Calculated properties

Q: What does PBE give for Mn11In4Sn (P2/m)?
A: The maximum site-projected spin moment is 3.300 μB.

Q: What does PBE give for CrN (I4/mmm) (+1.5% shear strain between [110] and [001])?
A: The maximum site-projected spin moment is 2.255 μB, the energy difference ΔE with respect to the unstrained lattice is 0.671 meV/atom and the shear stress is 1.412 GPa.
Measurements on unstrained CrN (orthorhombic antiferromagnetic, Pnma) find an ordered moment of 2.36 μB (for Cr, neutron diffraction).

Q: What does mBJ give for LiVF3 (R-3)?
A: The maximum site-projected spin moment is 2.715 μB.

Q: What does PBE give for Zr2NiSi4 (No. 63)?
A: The maximum site-projected spin moment is 0.000 μB.

Task: estimate the r2SCAN result for Ca3Mn2CrO8 (No. 4).
Answer: maximum site-projected spin moment 3.700 μB

Task: estimate the LDA+U result for orthorhombic PVO4 (No. 63) (collinear AFM, moments changing sign from one (001) plane to the next).
Answer: maximum site-projected spin moment 1.840 μB
In the lab, PVO4 (Cmcm) shows an ordered moment of 0.8 μB (for V, 2 K, neutron powder diffraction).

Q: What does r2SCAN give for sodium ferrite (No. 12) (+2% strain applied along the [001] axis)?
A: The maximum site-projected spin moment is 4.073 μB.
Measurements on unstrained NaFeO2 (β, Pna21) find an ordered moment of 4.2 μB (for Fe, 290 K).

Task: estimate the LDA (VWN) result for lanthanum gadolinium oxide (No. 156).
Answer: maximum site-projected spin moment 6.885 μB

Q: What does PBE give for BaMnSb (Pnma)?
A: The maximum site-projected spin moment is 3.810 μB.

Q: What does vdW-DF give for MnTiO2Br2 (Pmm2) (+2% biaxial strain in the (001) plane)?
A: The maximum site-projected spin moment is 4.460 μB.

Q: What does PBE give for ScFeTa2O8 (No. 44)?
A: The maximum site-projected spin moment is 4.012 μB.

Q: What does r2SCAN give for hexagonal DyH3O3 (P63/m)?
A: The maximum site-projected spin moment is 4.858 μB.

Q: What does r2SCAN give for V4Tl3O8 (Pmmn)?
A: The maximum site-projected spin moment is 1.720 μB.

Q: What does PBE give for Li17Ni3Sn6 (No. 157)?
A: The maximum site-projected spin moment is 0.000 μB.

Q: What does HSE06 give for WVS4 (P-6m2)?
A: The maximum site-projected spin moment is 1.124 μB.

Task: estimate the WC result for Bi2TiFeO6 (No. 38).
Answer: maximum site-projected spin moment 3.386 μB

Q: What does r2SCAN+rVV10 give for maricite-type sodium manganese orthophosphate (under biaxial strain of -1% in the (100) plane) (remark: not the ground state)?
A: The maximum site-projected spin moment is 4.196 μB.

Q: What does r2SCAN give for PbMnS3 (No. 186)?
A: The maximum site-projected spin moment is 3.075 μB.

Task: estimate the PBE+D3(BJ) result for VBrCl (No. 8) (1.5 GPa) (remark: doubtful: differences from other cells or methods may come from unequal k-meshes, smearings or other settings).
Answer: maximum site-projected spin moment 2.290 μB

Q: What does PBE give for Ru3Fe2Ge2Si (No. 55)?
A: The maximum site-projected spin moment is 1.690 μB.

Q: What does PBEsol give for a nanosheet of AlCoP2S6?
A: The maximum site-projected spin moment is 1.615 μB.

Task: estimate the r2SCAN result for Cd2FeAsO6 (No. 36).
Answer: maximum site-projected spin moment 3.960 μB

Q: What does PBE give for rhombohedral bismuth iron oxide (under biaxial strain of -2.25% in the (0001) plane)?
A: The maximum site-projected spin moment is 3.674 μB, the energy difference ΔE with respect to the unstrained lattice is 12.13 meV/atom and the mean in-plane normal stress in the tension-positive convention is -6.657 GPa.
In experiments on unstrained BiFeO3 (R3c), the ordered moment is 3.75 μB (for Fe).

Task: estimate the PBE result for ZrCrP (No. 62).
Answer: maximum site-projected spin moment 1.730 μB

Q: What does PBE+U give for KAg2CoO3 (No. 62)?
A: The maximum site-projected spin moment is 2.870 μB.

Task: estimate the HSE06 result for LiFeNb2O6 (No. 25) (8 GPa).
Answer: maximum site-projected spin moment 3.532 μB

Task: estimate the PBEsol result for gadolinium hexaboride (No. 221).
Answer: maximum site-projected spin moment 6.611 μB
Experiment gives it an ordered moment of 6.9 μB (for Gd, neutron diffraction).

Task: estimate the r2SCAN result for KCr4Ni3O12 (Im-3).
Answer: maximum site-projected spin moment 2.490 μB

Q: What does PBE+U give for manganese metatitanate-II (4 GPa)?
A: The maximum site-projected spin moment is 4.073 μB.
In experiments on MnTiO3 (R3c) at ambient pressure, the ordered moment is 3.9 μB (for Mn, at 2 K, by neutron diffraction).

Q: What does PBE+U give for NaTl2NiF6 (No. 225)?
A: The maximum site-projected spin moment is 1.890 μB.

Q: What does r2SCAN give for cubic perovskite potassium trifluoronickelate (No. 221) (biaxially strained by +1.5% in the (001) plane, cell otherwise fixed) (remark: not the ground state)?
A: The maximum site-projected spin moment is 1.802 μB, the energy difference ΔE with respect to the unstrained lattice is 3.019 meV/atom and the mean in-plane normal stress in the tension-positive convention is 3.006 GPa.
Measurements on unstrained KNiF3 (perovskite, Pm-3m) find an ordered moment of 1.9 μB (for Ni, neutron diffraction).

Task: estimate the HSE06 result for lanthanum orthochromite (No. 221) (remark: not the ground state).
Answer: maximum site-projected spin moment 2.777 μB
When LaCrO3 (orthorhombic perovskite, Pnma) is measured, the ordered moment is 2.5 μB (for Cr, neutron diffraction).